First-principles data

According to r²SCAN, at 300 K with vibrations, Sc8C2N3 (C2/m) has a mean atomic volume at T = 300 K (r²SCAN, lattice vibrations included) of 15.24 Å³ per atom.
According to r²SCAN, at 300 K with vibrations, ScTi4Se8 (C2) has a mean atomic volume at T = 300 K (r²SCAN, lattice vibrations included) of 22.40 Å³ per atom.
At the r²SCAN, at 300 K with vibrations level, Sr2RhC2 (P-3m1) shows a mean atomic volume at T = 300 K (r²SCAN, lattice vibrations included) of 21.20 Å³ per atom.
According to r²SCAN, at 300 K with vibrations, Ti$_4$GaC$_2$ (No. 63) has a mean atomic volume at T = 300 K (r²SCAN, lattice vibrations included) of 13.11 Å³ per atom.
According to r²SCAN, at 300 K with vibrations, CaFe2O4-type BaGd$_2$O$_4$ has a mean atomic volume at T = 300 K (r²SCAN, lattice vibrations included) of 16.34 Å³ per atom.
According to r²SCAN, at 300 K with vibrations, GeSi$_7$ (No. 215) has a mean atomic volume at T = 300 K (r²SCAN, lattice vibrations included) of 20.56 Å³ per atom.
At the r²SCAN, at 300 K with vibrations level, antiperovskite La3AlN (Pm-3m) shows a mean atomic volume at T = 300 K (r²SCAN, lattice vibrations included) of 26.77 Å³ per atom.
According to r²SCAN, at 300 K with vibrations, VAs (No. 63) has a mean atomic volume at T = 300 K (r²SCAN, lattice vibrations included) of 16.55 Å³ per atom.
In experiments on Ba2SnO4 (I4/mmm), the volume is 16.17 Å³/atom (diffraction). At the r²SCAN, at 300 K with vibrations level, K2NiF4-type Ba$_2$SnO$_4$ shows a mean atomic volume at T = 300 K (r²SCAN, lattice vibrations included) of 16.65 Å³ per atom.
At the r²SCAN, at 300 K with vibrations level, Hf$_2$ZrC$_3$ (No. 164) shows a mean atomic volume at T = 300 K (r²SCAN, lattice vibrations included) of 12.79 Å³ per atom.
Experiment gives Ba2YCu3O7 (Pmmm) a volume of 13.28 Å³/atom (diffraction). According to r²SCAN, at 300 K with vibrations, YBCO (Ba2YCu3O7) has a mean atomic volume at T = 300 K (r²SCAN, lattice vibrations included) of 13.44 Å³ per atom.
According to r²SCAN, at 300 K with vibrations, Hf2Cr2C3 (C2/m) has a mean atomic volume at T = 300 K (r²SCAN, lattice vibrations included) of 11.91 Å³ per atom.
According to r²SCAN, at 300 K with vibrations, HfZr$_2$C$_2$ (No. 12) has a mean atomic volume at T = 300 K (r²SCAN, lattice vibrations included) of 15.58 Å³ per atom.
At the r²SCAN, at 300 K with vibrations level, MgZn4Te5 (I-4) shows a mean atomic volume at T = 300 K (r²SCAN, lattice vibrations included) of 29.83 Å³ per atom.
At the r²SCAN, at 300 K with vibrations level, CuZn$_2$AlS$_4$ (No. 82) shows a mean atomic volume at T = 300 K (r²SCAN, lattice vibrations included) of 19.13 Å³ per atom.
At the r²SCAN, at 300 K with vibrations level, LiNi$_4$Zn$_8$ (No. 139) shows a mean atomic volume at T = 300 K (r²SCAN, lattice vibrations included) of 13.60 Å³ per atom.